Computed values

With MACE-MPA-0 (machine-learned potential), we obtain for the neutral thallium self-interstitial (Tl_i) in Ti5TlSe8 [C2/m, No. 12] (relative to the pure elements, supercell of 28 atoms) a formation enthalpy of 1.69 eV.
Calculations on a neutral interstitial oxygen atom (O_i) in ScYN2 [Pmmn, No. 59] (relative to the pure elements, supercell of 32 atoms) with GGA-PBE (remark: doubtful: it includes the strain energy of another functional's geometry) yield a formation enthalpy of 0.30 eV.
Calculations on the ordered Sc0.6In0.4N (010) surface [Immm, No. 71] (film thickness 9.2 Å) with GGA-PBE yield an avg. NN distance rNN of 2.241 Å, a slab thickness between the outermost nuclei of 6.990 Å and a minimum nearest-neighbour distance of 2.167 Å.
With LDA, we obtain for a (11-20) film of RbSrCO3F (about 8 Å thick) a calculated smallest direct gap of 3.502 eV.
With HSE06@PBE, we obtain for Sb substituting for Ge in GeCS4 [I-4] (1 in 5) a calculated max. energy gap near EF of 1.142 eV, a calculated energy gap between occupied and unoccupied states of 0.703 eV, a total spin moment ms of the cell of 1 μ_B and a largest single-site spin moment (m_max) of 0.110 μ_B.
Calculations on the ordered Sr0.5Ca0.5Mg2 (10-10) surface [P63mc, No. 186] (film thickness 11.0 Å) with GGA-PBEsol yield an avg. NN distance rNN of 3.255 Å, a slab thickness between the outermost nuclei of 9.198 Å and a minimum nearest-neighbour distance of 3.085 Å.
Calculations on the eta-Sn4Au (001) surface [Ccce, No. 68] (film thickness 13.0 Å) with GGA-PBEsol yield a DOS within ~0.2 eV of EF of 0.471 states/eV per atom.
With GGA-PBEsol, we obtain for the NiPtGe2 (010) surface [P21/m, No. 11] (film thickness 7.2 Å) a DOS within ~0.2 eV of EF of 0.502 states/eV per atom.
Calculations on AlMo2WN4 [Cm, No. 8] with GGA-PBE yield a volume of 12.5 Å³ per atom.
With PET-OMAD-S (machine-learned potential), we obtain for MoWO6 [Amm2] a bulk modulus B0 of 136 GPa.
Calculations on neutral antisite selenium on the molybdenum sublattice (SeMo) in MoTaSe4 [P-6m2, No. 187] (relative to the pure elements, supercell of 24 atoms) with GGA-PBEsol (remark: doubtful: it includes the strain energy of another functional's geometry) yield a formation enthalpy of 4.47 eV.
Calculations on the (100) surface of TlBiSSe [C2/m] (22.6 Å film) with rev-vdW-DF2 yield an ionization potential of 4.35 eV.
Calculations on an antimony-on-gallium substitution (SbGa) in wurtzite gallium nitride (doped at 1 in 18, biaxially strained by +0.75% in the (0001) plane) with GGA-PBE yield a calculated max. energy gap near EF of 1.011 eV and a calculated energy gap between occupied and unoccupied states of 0.506 eV. Experimentally, undoped GaN (P63mc) has a band gap of 3.39 eV (300 K).
With HSE06@PBE, we obtain for the chalcopyrite SnMgAs2 (110) surface (film thickness 6.5 Å) an ionization potential of 5.51 eV.
Calculations on a (111) film of IrSi2 (about 10 Å thick, with Al for the outermost Si) with GGA-PBEsol yield a vacuum work function of 4.09 eV.
With GGA-PBEsol, we obtain for half-Heusler TiCoSb [F-43m] (remark: doubtful) a direction-averaged hole mass mh (harmonic mean) of 0.759 mₑ. In experiments on it, the hole mass is 1.9 m_e (half-Heusler C1b, single crystal, heavy holes, ARPES).
Calculations on a sheet of alpha-germanium selenide (3-layer slab) with LDA yield a calculated smallest direct gap of 0.852 eV. In the lab, GeSe (Pnma) shows a smallest direct gap of 1.52 eV (nanostructure, 4 layers, diffuse reflectance).
Calculations on a sheet of titanium disulfide [P-3m1, No. 164] (4-layer slab) with PBE+D3(BJ) yield a cleavage energy of 0.56 J m⁻².
Calculations on the Hf4N3 (100) surface [I4/mmm, No. 139] (film thickness 11.3 Å) with GGA-PBE yield an avg. NN distance rNN of 2.218 Å, a slab thickness between the outermost nuclei of 9.305 Å and a minimum nearest-neighbour distance of 2.171 Å.
Calculations on the monoclinic hafnium oxide (001) surface [P21/c, No. 14] (film thickness 7.8 Å) with MS2 (remark: doubtful: it includes the strain energy of another functional's geometry) yield a surface formation energy of 1.55 J m⁻².
Calculations on a neutral aluminum vacancy defect (VAl) in ordered In0.6Al0.4P [Imm2, No. 44] (relative to the pure elements, supercell of 30 atoms) with GGA-PBEsol yield a formation enthalpy of 4.85 eV.
With GGA-PBE, we obtain for the lithium gallium telluride (11-20) surface [R3m, No. 160] (film thickness 19.8 Å) a CBM depth below vacuum of 4.78 eV.
With r²SCAN, we obtain for a phosphorus-on-carbon substitution (PC) (next to 6 Ta) in Ta4Zr3C7 [C2/m, No. 12] (dopant: P, 7.14%) an a of 14.21 Å, a lattice constant b of 3.261 Å, a cell length c of 7.990 Å, an average of the 6 shortest interatomic distances from the doping site of 2.453 Å and a per-atom volume change ΔV/V0 of 3.218 %.
With r²SCAN, we obtain for a boron-on-carbon substitution (BC) (site 2 of 6) in ZrSiC2 [P3m1, No. 156] (1 of 24 replaced) a substitutional energy of 1.41 eV.
With GGA-PBE, we obtain for a sheet of MoTa2O8 a ΔEf of -2.34 eV per atom.
Calculations on SiS2-type beryllium chloride with rev-vdW-DF2 yield a ΔEf of -1.58 eV per atom. Experiment gives it a formation enthalpy of -490.8 kJ/mol (orthorhombic, 298 K).
With GGA-PBEsol, we obtain for a sheet of Cr4S3OBr4 an avg. NN distance rNN of 2.283 Å, a vertical height h between the lowest and highest atoms of 5.604 Å, an a of 6.837 Å, a lattice constant b of 8.995 Å, an average distance d_avg from S to the 4 nearest atoms of 2.341 Å and an average distance d_avg from O to the 4 nearest atoms of 2.109 Å.
Calculations on Se substituting for S (site 2 of 2) in Ca2HfZrS6 [R3] (1 in 18) with GGA-PBEsol yield a calculated max. energy gap near EF of 1.438 eV and a calculated energy gap between occupied and unoccupied states of 1.438 eV.
Calculations on the B1 cesium iodide (110) surface (film thickness 5.4 Å) with PBE+D3(BJ) yield a calculated VBM–CBM gap of 3.82 eV. Measurements on bulk CsI (Pm-3m) find a band gap of 6.1 eV (300 K, Tl-activated scintillator).
Calculations on the SnNiAs2 (11-20) surface [R3m, No. 160] (film thickness 6.0 Å) with GGA-PBE yield a CBM depth below vacuum of 4.46 eV.
Calculations on a sheet of BiSb3Se3STe2 with GGA-PBE yield an enthalpy of mixing from the two-dimensional end members BiSb3Se4Te2 and BiSb3S4Te2 of the same structure type of 2.098 meV per atom.
With GGA-PBEsol, we obtain for Li2ClF [P4/mmm, No. 123] a volume of 12.9 Å³ per atom.